PBE predicts that NbW3C4 (space group Imm2) (+1.5% biaxial strain in the (100) plane) has a volume of 11.0 Å³ per atom.
SevenNet-l3i5+D3(BJ) (machine-learned potential) gives BaSrOS (space group R3m, rhombohedral) a volume of 23.9 Å³ per atom.
GFN1-xTB (tight binding) gives ordered Si₀.₅Ge₀.₅ (space group Pmma, orthorhombic) a volume of 23.1 Å³ per atom.
PET-MAD-S 1.6 (machine-learned potential) gives NaSb (space group P4/mmm, tetragonal) a volume of 25.7 Å³ per atom. In experiments on NaSb (P21/c), the volume is 29.80 Å³/atom (diffraction).
MACE-MPA-0 (machine-learned potential) predicts that orthorhombic BeSiN₂ (space group Pna2₁, orthorhombic) has a volume of 8.5 Å³ per atom. Measurements on BeSiN2 (Pna21) find a volume of 8.36 Å³/atom (diffraction).
PBE+D3 predicts that wurtzite ZnTe has a volume of 28.3 Å³ per atom. In the lab, ZnTe (P63mc) shows a volume of 27.59 Å³/atom (diffraction).
r²SCAN gives Li₂BiSbTe₄ (space group Pmma, orthorhombic) a volume of 29.4 Å³ per atom.
rigid-ion Morse (force field) predicts that Ba₃ZrTi₂O₉ (space group P4mm, tetragonal) (uniaxial strain ε = +2.4% along [100]) has a volume of 13.7 Å³ per atom.
LDA gives TiNb₄CN₄ (space group C2/m, monoclinic) (uniaxial strain ε = +2% along [100]) a volume of 10.4 Å³ per atom.
LDA predicts that TiInN2 (space group P4/mmm) has a volume of 10.9 Å³ per atom.
SevenNet-0 (machine-learned potential) predicts that Sr₂PdZnO₄ (space group P4/mmm, tetragonal) has a volume of 17.9 Å³ per atom.
PET-OMat-S (machine-learned potential) gives Cd₂SnS₂Te (space group Imm2, orthorhombic) a volume of 24.8 Å³ per atom.